With DFT-r2SCAN, we obtain for LaIrH3 (Cmcm) (no spin) a formation energy of -0.7 eV/atom.
Calculations on Ce1 Na2 Se3 (Cmmm, #65) with r²SCAN, of the electrons alone yield a birefringence of 0.610 and a refractive index of 2.593.
When WSb2O6 (P-1) is measured, the band gap is 2.42 eV (nanostructure, UV-vis absorption edge of a suspension). Calculations on WSb2O6 (Pc) with DFT-HSE06 yield a calculated least direct gap of 2.88 eV.
Experiment gives Ge1 S4 Tl4 (phase not stated) a band gap of 2.1 eV. Calculations on Ge1 S4 Tl4 (Cc, #9) with DFT-HSE06 yield a calculated least direct gap of 2.50 eV and a calculated band gap with spin-orbit coupling of 2.13 eV.